Bi4GeTe7 (P-3m1) by PBE+D3 -> volume 32 Å³ per atom
PrB6 (Pm-3m) by DFT-PBEsol -> volume 10 Å³ per atom; vs measured: volume 10.00 Å³/atom (diffraction)
Na3Sn2ClF6 (R-3c) by revPBE+D3 -> volume 17 Å³ per atom
Ti2Ga (P6_3/mmc) by BEEF-vdW -> volume 16 Å³ per atom; vs measured: volume 16.15 Å³/atom (diffraction)
Cs2CuCl4 (Pnma) by BLYP -> volume 38 Å³ per atom; vs measured: volume 32.88 Å³/atom (diffraction)
Cs2PdSe8 (I4_1/acd) by PBE+D3 -> volume 33 Å³ per atom
HfAu2 (I4/mmm) by MS2 -> volume 18 Å³ per atom
Ni3Sn4 (C2/m) by vdW-DF2 -> volume 21 Å³ per atom; vs measured: volume 17.86 Å³/atom (diffraction)
CsCl-type LuPd (Pm-3m) by DFT-r2SCAN -> volume 20 Å³ per atom; vs measured: volume 20.04 Å³/atom (diffraction)
2H-WSe2 by DFT-r2SCAN -> volume 22 Å³ per atom; vs measured: volume 20.15 Å³/atom (diffraction)
monoclinic Ga2O3 by rev-vdW-DF2 -> volume 11 Å³ per atom; vs measured: volume 10.44 Å³/atom (273 K, diffraction)
CsMnBr3 (P6_3/mmc) by SCAN -> volume 33 Å³ per atom; vs measured: volume 32.76 Å³/atom (diffraction)